Computed values

Crystal & Space group & System & expt. & Method & Remark & Result \\
\hline
FeMnB$_2$ & I4$_1$md & - & FeMnB2 (alloy, Pnma): saturation moment per atom = 0.6816 μB (magnetometry) & GGA-PBEsol & - & net moment 0.8 μB per atom \\
FeIr2 & P-3m1 & (11-20) surface, 5.3 Å film & - & r²SCAN & - & surface energy 2.9 J/m² \\
RuPdF$_6$ & R$\bar{3}$ & chromium atom occupying a ruthenium lattice site (CrRu), 1 in 4 & - & r²SCAN & doubtful & density of states within about 0.4 eV of the Fermi level 0.256 states/eV per atom; net spin moment of the cell 1.421 μB \\
RaZnPF & P4/nmm & (100) surface, 8.3 Å film & - & GGA-PBEsol & - & surface energy 0.6 J/m² \\
CuBa$_2$Si$_2$O$_7$ & P$\bar{4}$2$_1$m & chlorine atom occupying an oxygen lattice site (ClO) (site 1 of 3), 1 in 28 & - & MACE-MPA-0 (machine-learned potential) & - & substitution energy 3.5 eV \\
NiPtFe & C2 & - & - & GGA-PBEsol & - & net moment 1.3 μB per atom \\
Ti2WB2 & P4/mbm & (100) surface, 9.0 Å film & - & r²SCAN & - & surface energy 3.5 J/m² \\
HfZr3Pd2 & P4mm & (110) surface, 9.3 Å film & - & r2SCAN+rVV10 & - & work function 3.8 eV \\
RhSb$_3$S$_8$ & R$\bar{3}$m & free-standing 2D crystal, 2 layers & - & LDA & - & density of states within about 0.2 eV of the Fermi level 0.506 states/eV per atom \\
In6TeS2Se3 & - & Cl substituting for Se (site 1 of 3) in a sheet, 11.1% Cl & - & GGA-PBEsol & - & calculated widest gap near the Fermi level 1.433 eV; calculated gap between filled and empty levels 0.000 eV \\
Sn$_3$Pd$_2$Ca$_3$ & C2/m & - & - & HSE & doubtful: it includes the strain energy of another functional's geometry & energy of formation -0.8 eV per atom \\
ordered Mg$_{0.4}$Cd$_{0.6}$S & R3m & neutral sulfur vacancy (VS) (site 5 of 5), 30-atom cell & - & r²SCAN & - & mean outward shift of the defect site's first shell of neighbours -0.224 Å; largest shift of a host atom 0.782 Å \\
Nb2CrCo & P4/mmm & - & - & PET-OMat-S (machine-learned potential) & - & elastic constant C44 46.07 GPa; Poisson's ratio (Hill average) 0.362; longitudinal speed of sound in a polycrystal 5.612 km/s; transverse speed of sound in a polycrystal 2.607 km/s; elastic Debye temperature 357.1 K \\
Sn$_2$CuPd$_5$ & Pbam & neutral palladium vacancy (VPd) (site 2 of 3), 32-atom cell, from the pure elements & - & r²SCAN & - & defect formation energy 1.2 eV \\
ZrSr$_2$O$_4$ (010) & Pbam & 10.2 Å film & - & r²SCAN & - & calculated band gap 3.5 eV \\
GdRbTe$_4$ (100) & P4/nbm & 10.1 Å film & - & GGA-PBEsol & - & largest spin moment on one atom 6.988 μB \\
TiV2Ir & F-43m & (110) surface, 8.5 Å film & - & r2SCAN+D3(BJ)-ATM+SOC & doubtful: it includes the strain energy of another functional's geometry & surface energy 3.1 J/m² \\
In$_2$Ag$_2$GeO$_6$ (010) & C2/m & 9.5 Å film & - & r²SCAN & - & ionization potential 4.7 eV \\
GaAg$_2$S$_3$ & Cc & - & - & PBEsol+D3(BJ) & - & density of states within about 0.4 eV of the Fermi level 0.518 states/eV per atom \\
Ir2CuO6 & P42/mnm & - & - & vdW-DF-cx & doubtful: it includes the strain energy of another functional's geometry & energy of formation -0.9 eV per atom \\
Ni$_3$PdGeSi$_3$ & R3 & - & - & HSE & doubtful: the average over energy may be far from the value at the Fermi level itself, and can even change the other way & density of states within about 0.4 eV of the Fermi level 0.277 states/eV per atom \\
AlCo$_2$Ir (110) & P4/mmm & 9.2 Å film & - & HSE & doubtful: it includes the strain energy of another functional's geometry & surface energy -0.7 J/m² \\
Ge$_2$N$_2$O & Cmc2$_1$ & phosphorus atom occupying a nitrogen lattice site (PN), 12.5% P & - & DD-r2SCANH & - & calculated widest gap near the Fermi level 4.935 eV; calculated gap between filled and empty levels 4.935 eV \\
Si (001) & P2$_1$/m & 15.7 Å film, hydrogen-capped & - & revTPSS & doubtful: it includes the strain energy of another functional's geometry & surface energy relative to the bulk and H2 molecules 0.070 J/m² \\
TaZrK$_2$O$_6$ & Fm$\bar{3}$m & neutral zirconium vacancy (VZr), 40-atom cell & - & SOGGA & - & density of states within about 0.4 eV of the Fermi level 0.771 states/eV per atom \\
Mg2ZnO3 & P4/nmm & (100) surface, 9.0 Å film & - & PBEsol+D3(BJ) & doubtful: it includes the strain energy of another functional's geometry & surface energy 2.8 J/m² \\
Zn$_2$BeSSe$_2$ (100) & Imm2 & 5.7 Å film & - & HSE & - & mean distance to the nearest neighbour 2.248 Å; distance between the film's outermost nuclei 4.292 Å; shortest distance between two atoms 2.047 Å \\
InSbSe & Cm & - & - & PET-OMat-S+D3(BJ) (machine-learned potential) & - & energy of formation -0.3 eV per atom \\
Cs2SeTeS & Cc & - & - & HSE & - & density 3.949 g/cm³; mean distance to the nearest neighbour 2.847 Å; lattice constant a 8.351 Å; lattice constant b 11.97 Å; lattice constant c 8.515 Å; β of the conventional cell 94.45 ° \\
PbZnBa & P6$_3$/mmc & magnesium atom occupying a zinc lattice site (MgZn), 1 in 8 & - & PET-OMat-S (machine-learned potential) & - & substitution energy 0.1 eV \\
AuAg4Zn4 & I4/mmm & (110) surface, 18.6 Å film & - & SCAN+rVV10 & - & work function 4.5 eV \\
AuPd$_2$Ba & R$\bar{3}$m & - & - & r²SCAN & - & volume 25 Å³ per atom \\